* BV2 (space group P-3m1), at the lattice parameters of CV2: PBEsol basal-plane ρ_e-ph at 300 K 17.29 μΩ-cm, phonon-limited resistivity along the c axis at 300 K 38.19 μΩ-cm, λ_ep 0.466, electron mean free path (EMFP) at 300 K 4.227 nm
* AgAlTi (space group I4mm), at the lattice parameters of TiCuAl: PBEsol basal-plane ρ_e-ph at 300 K 11.71 μΩ-cm, phonon-limited resistivity along the c axis at 300 K 13.23 μΩ-cm, λ_ep 0.192, electron mean free path (EMFP) at 300 K 11.77 nm
* B2 RuTi, -0.5% (001) biaxial strain: PBEsol basal-plane ρ_e-ph at 300 K 5.025 μΩ-cm, phonon-limited resistivity along the c axis at 300 K 5.053 μΩ-cm, λ_ep 0.140, electron mean free path (EMFP) at 300 K 34.39 nm
* hafnium diboride (HfB2) (space group P6/mmm), at the lattice parameters of TiB2: PBEsol basal-plane ρ_e-ph at 300 K 2.833 μΩ-cm, phonon-limited resistivity along the c axis at 300 K 3.684 μΩ-cm, λ_ep 0.109, electron mean free path (EMFP) at 300 K 72.72 nm [measured: unstrained HfB2 (hexagonal, P6/mmm): resistivity = 9 μΩ cm, resistivity = 8.8 μΩ cm (298 K)]
* rock-salt zirconium mononitride (space group Fm-3m), -2.25% equibiaxial strain in (001), other strain components zero: r2SCAN basal-plane ρ_e-ph at 300 K 11.10 μΩ-cm, phonon-limited resistivity along the c axis at 300 K 14.38 μΩ-cm, λ_ep 0.781, electron mean free path (EMFP) at 300 K 5.628 nm [measured: unstrained ZrN (Fm-3m): electron–phonon coupling constant = 0.6266 (by McMillan's formula); unstrained ZrN (cubic (A1), Fm-3m): resistivity = 13.6 μΩ cm; unstrained ZrN (fcc, Fm-3m): resistivity = 21 μΩ cm]
* cubic titanium monocarbide, +2.4% (001) biaxial strain: PBEsol basal-plane ρ_e-ph at 300 K 15.32 μΩ-cm, phonon-limited resistivity along the c axis at 300 K 13.84 μΩ-cm, λ_ep 0.214, electron mean free path (EMFP) at 300 K 18.55 nm [measured: unstrained TiC (Fm-3m): resistivity = 70 μΩ cm (ceramic, 293 K); unstrained TiC (cubic (A1), Fm-3m): resistivity = 68 μΩ cm]
* AgAl (space group P3m1), at the lattice parameters of AlCu: PBEsol basal-plane ρ_e-ph at 300 K 5.955 μΩ-cm, phonon-limited resistivity along the c axis at 300 K 5.748 μΩ-cm, λ_ep 0.306, electron mean free path (EMFP) at 300 K 23.89 nm
* AlNZr2 MAX phase: r2SCAN basal-plane ρ_e-ph at 300 K 22.65 μΩ-cm, phonon-limited resistivity along the c axis at 300 K 30.46 μΩ-cm, λ_ep 0.392, electron mean free path (EMFP) at 300 K 6.985 nm
* NVW (space group R3m): r2SCAN basal-plane ρ_e-ph at 300 K 43.21 μΩ-cm, phonon-limited resistivity along the c axis at 300 K 44.11 μΩ-cm, λ_ep 0.724, electron mean free path (EMFP) at 300 K 2.790 nm
* ordered Zr0.5Ti0.5C (space group P4/mmm), superlattice, 1/1 stacking: PBEsol basal-plane ρ_e-ph at 300 K 20.91 μΩ-cm, phonon-limited resistivity along the c axis at 300 K 20.58 μΩ-cm, λ_ep 0.239, electron mean free path (EMFP) at 300 K 14.39 nm
* ditantalum silicide (Ta2Si) (space group I4/mcm): PBEsol basal-plane ρ_e-ph at 300 K 45.10 μΩ-cm, phonon-limited resistivity along the c axis at 300 K 27.30 μΩ-cm, λ_ep 0.370, electron mean free path (EMFP) at 300 K 5.305 nm [measured: resistivity = 124 μΩ cm (C16), resistivity = 124 μΩ cm (293 K)]
* titanium aluminide (TiAl) (space group P-3m1): PBEsol basal-plane ρ_e-ph at 300 K 34.34 μΩ-cm, phonon-limited resistivity along the c axis at 300 K 105.6 μΩ-cm, λ_ep 0.664, electron mean free path (EMFP) at 300 K 2.970 nm [measured: TiAl (P4/mmm): resistivity = 31 μΩ cm (295 K)]
* D022 TaAl3 (space group I4/mmm): PBEsol (remark: doubtful) basal-plane ρ_e-ph at 300 K 24.33 μΩ-cm, phonon-limited resistivity along the c axis at 300 K 22.44 μΩ-cm, λ_ep 0.120, electron mean free path (EMFP) at 300 K 30.05 nm [measured: resistivity = 141.9 μΩ cm]
* W (space group Im-3m), -3% biaxial strain in the (001) plane, other dimensions held: r2SCAN basal-plane ρ_e-ph at 300 K 4.103 μΩ-cm, phonon-limited resistivity along the c axis at 300 K 4.292 μΩ-cm, λ_ep 0.269, electron mean free path (EMFP) at 300 K 20.62 nm [measured: unstrained W (Im-3m): resistivity = 5.5 μΩ cm (293 K), electron–phonon coupling constant = 0.28 (bulk value); unstrained W (bcc, Im-3m): resistivity = 5.3 μΩ cm (273 K)]
* hcp Zn (space group P63/mmc): PBEsol basal-plane ρ_e-ph at 300 K 5.464 μΩ-cm, phonon-limited resistivity along the c axis at 300 K 6.050 μΩ-cm, λ_ep 0.427, electron mean free path (EMFP) at 300 K 17.88 nm [measured: resistivity = 5.91 μΩ cm (hexagonal, single crystal, in the basal plane, 293 K), resistivity = 5.83 μΩ cm (single crystal, along c, 273 K), electron–phonon coupling constant = 0.38 (hcp)]
* niobium monocarbide (NbC) (space group P-6m2), at the lattice parameters of WC: r2SCAN basal-plane ρ_e-ph at 300 K 46.67 μΩ-cm, phonon-limited resistivity along the c axis at 300 K 42.59 μΩ-cm, λ_ep 1.589, electron mean free path (EMFP) at 300 K 1.808 nm [measured: unstrained NbC (Fm-3m): resistivity = 35 μΩ cm (298 K), resistivity = 19 μΩ cm; unstrained NbC (NaCl type, Fm-3m): electron–phonon coupling constant = 0.7 (by McMillan's formula, derived from measured Tc and Debye temperature)]